Simulation summary

SiC (R-3m); PET-OMAD-S (machine-learned potential) (remark: without LO-TO splitting); highest optical phonon frequency at Γ: 951 1/cm [measured: SiC (3C (zinc blende), F-43m): highest zone-centre phonon = 797.5 cm⁻¹ (292 K, FTIR reflectance)]
BN, freestanding sheet; GFN1-xTB (tight binding) (remark: without LO-TO splitting); highest optical phonon frequency at Γ: 1254 1/cm
MgAgP (Pnma), +1.5% biaxial strain in the (001) plane; CHGNet 0.3.0+D3(BJ) (machine-learned potential) (remark: without LO-TO splitting); highest optical phonon frequency at Γ: 305 1/cm
CeB6 (Pm-3m), +1% uniaxial strain along [111]; PBE (remark: without LO-TO splitting); highest optical phonon frequency at Γ: 1294 1/cm [measured: unstrained CeB6 (Pm-3m): highest zone-centre phonon = 1271 cm⁻¹ (single crystal, 300 K, Raman scattering)]
YAg2 (I4/mmm), +0.75% shear strain between [110] and [001]; MACE-MPA-0 (machine-learned potential) (remark: without LO-TO splitting); highest optical phonon frequency at Γ: 149 1/cm
Ge5SnN8 (Pm); PET-MAD-S 1.6 (machine-learned potential) (remark: without LO-TO splitting); highest optical phonon frequency at Γ: 935 1/cm
ordered Sn0.25Si0.5Ge0.25O2 (P1); PBEsol (remark: without LO-TO splitting); highest optical phonon frequency at Γ: 1127 1/cm
Li2HfWS6 (R3); PET-MAD-S 1.6 (machine-learned potential) (remark: without LO-TO splitting); highest optical phonon frequency at Γ: 460 1/cm